DFT results

Mn$_{2}$GeSe$_{4}$ [No. 121] / r2SCAN (remark: doubtful: it relaxed to a cell whose proportions differ from the given one's by over 8%) / VRH shear modulus G: 13.40 GPa / aggregate Young's modulus Y (VRH): 35.18 GPa / max. atomic spin moment m$_{s}$: 4.350 μB / ν$_{VRH}$: 0.313 / speed of sound (longitudinal, polycrystalline): 3.312 km/s
Ga2AlSbSe3 [Cm] / PET-MAD-S 1.6 (machine-learned potential) / VRH shear modulus G: 19.33 GPa / aggregate Young's modulus Y (VRH): 48.34 GPa / ν$_{VRH}$: 0.250 / speed of sound (longitudinal, polycrystalline): 3.560 km/s / aggregate shear-wave velocity V$_{S}$: 2.055 km/s / θ$_{D}$ from elastic constants: 225.8 K
Kr [No. 229] / PET-OMat-S+D3(BJ) (machine-learned potential) / VRH shear modulus G: 0.69 GPa / aggregate Young's modulus Y (VRH): 1.96 GPa / structural energy difference ΔE relative to the fcc phase: 1.72 meV per atom / ν$_{VRH}$: 0.414
manganese titanium fluoride MnTiF$_{6}$ [No. 225] / SOGGA / VRH shear modulus G: 30.13 GPa / aggregate Young's modulus Y (VRH): 80.54 GPa / elastic tensor component C$_{11}$: 184.2 GPa / elastic tensor component C$_{12}$: 31.16 GPa / elastic tensor component C$_{44}$: 14.24 GPa / max. atomic spin moment m$_{s}$: 4.521 μB
intermetallic CrCo$_{4}$ [No. 87] / MEAM (force field) / VRH shear modulus G: 65.09 GPa / aggregate Young's modulus Y (VRH): 175.6 GPa / elastic tensor component C$_{11}$: 270.3 GPa / elastic tensor component C$_{12}$: 158.2 GPa / elastic tensor component C$_{13}$: 154.2 GPa / elastic tensor component C$_{33}$: 263.9 GPa
manganese iron germanide Mn$_{2}$Fe$_{3}$Ge [No. 194] / PET-OMat-S (machine-learned potential) / VRH shear modulus G: 44.55 GPa / aggregate Young's modulus Y (VRH): 123.8 GPa / elastic tensor component C$_{11}$: 250.1 GPa / elastic tensor component C$_{12}$: 138.7 GPa / elastic tensor component C$_{13}$: 150.8 GPa / elastic tensor component C$_{33}$: 318.8 GPa
lanthanum gold gallium oxide LaAu$_{2}$GaO$_{4}$ [No. 12] / SevenNet-l3i5 (machine-learned potential) / VRH shear modulus G: 26.26 GPa / aggregate Young's modulus Y (VRH): 72.42 GPa / ν$_{VRH}$: 0.379 / speed of sound (longitudinal, polycrystalline): 3.965 km/s / aggregate shear-wave velocity V$_{S}$: 1.749 km/s / θ$_{D}$ from elastic constants: 232.7 K
In$_{5}$GaAs$_{2}$Sb$_{4}$ [No. 8] / PET-OMat-S (machine-learned potential) / VRH shear modulus G: 21.89 GPa / aggregate Young's modulus Y (VRH): 55.80 GPa / ν$_{VRH}$: 0.274 / Vickers hardness (empirical model): 3.306 GPa / speed of sound (longitudinal, polycrystalline): 3.622 km/s / aggregate shear-wave velocity V$_{S}$: 2.019 km/s
CdH$_{12}$TeO$_{9}$ [No. 146] / PBEsol / VRH shear modulus G: 15.77 GPa / aggregate Young's modulus Y (VRH): 41.76 GPa / elastic tensor component C$_{11}$: 75.77 GPa / elastic tensor component C$_{12}$: 39.54 GPa / elastic tensor component C$_{13}$: 19.41 GPa
NaAlSiSe4 [I-4] / SevenNet-0 (machine-learned potential) / VRH shear modulus G: 10.41 GPa / aggregate Young's modulus Y (VRH): 27.17 GPa / elastic tensor component C$_{11}$: 43.66 GPa / elastic tensor component C$_{12}$: 13.31 GPa / elastic tensor component C$_{13}$: 18.71 GPa / elastic tensor component C$_{33}$: 25.38 GPa
Zr6MnNi [I4/mmm] / MACE-MPA-0 (machine-learned potential) / VRH shear modulus G: 32.26 GPa / aggregate Young's modulus Y (VRH): 87.56 GPa / elastic tensor component C$_{11}$: 119.9 GPa / elastic tensor component C$_{12}$: 91.95 GPa / elastic tensor component C$_{13}$: 86.11 GPa / elastic tensor component C$_{33}$: 156.6 GPa
intermetallic Pd$_{4}$Au$_{5}$ [No. 139] / EAM (force field) / VRH shear modulus G: 35.41 GPa / aggregate Young's modulus Y (VRH): 99.53 GPa / elastic tensor component C$_{11}$: 235.4 GPa / elastic tensor component C$_{12}$: 128.3 GPa / elastic tensor component C$_{13}$: 162.1 GPa / elastic tensor component C$_{33}$: 201.2 GPa
InAu2Sb [P-1] / MACE-MPA-0 (machine-learned potential) / VRH shear modulus G: 14.36 GPa / aggregate Young's modulus Y (VRH): 40.25 GPa / Γ-point frequency of the computational cell's topmost phonon branch: 127.6 cm⁻¹ / relative energy E$_{rel}$ (reference: Pm ordering): 0.227 meV per atom / ν$_{VRH}$: 0.401 / speed of sound (longitudinal, polycrystalline): 2.749 km/s
ZrPt2Sn [P42/mmc] / SevenNet-0 (machine-learned potential) (remark: doubtful: it relaxed to a cell whose proportions differ from the given one's by over 8%) / VRH shear modulus G: 17.52 GPa / aggregate Young's modulus Y (VRH): 50.34 GPa / elastic tensor component C$_{11}$: 182.9 GPa / elastic tensor component C$_{12}$: 166.6 GPa / elastic tensor component C$_{13}$: 124.7 GPa / elastic tensor component C$_{33}$: 120.0 GPa
scandium oxide Sc$_{2}$O$_{3}$ [No. 194] / r2SCAN / VRH shear modulus G: 73.04 GPa / aggregate Young's modulus Y (VRH): 192.4 GPa / elastic tensor component C$_{11}$: 291.0 GPa / elastic tensor component C$_{12}$: 177.1 GPa / elastic tensor component C$_{13}$: 102.9 GPa; vs measured: Sc2O3 (Ia-3): shear modulus = 90.5 GPa (on a polycrystal), Young's modulus = 227.6 GPa (sonic resonance)
calcium iron nickel phosphide Ca$_{2}$FeNi$_{3}$P$_{4}$ [No. 115] / PET-OMat-S (machine-learned potential) (remark: not the ground state) / VRH shear modulus G: 57.52 GPa / aggregate Young's modulus Y (VRH): 147.3 GPa / elastic tensor component C$_{11}$: 174.9 GPa / elastic tensor component C$_{12}$: 66.55 GPa / elastic tensor component C$_{13}$: 82.67 GPa / elastic tensor component C$_{33}$: 199.2 GPa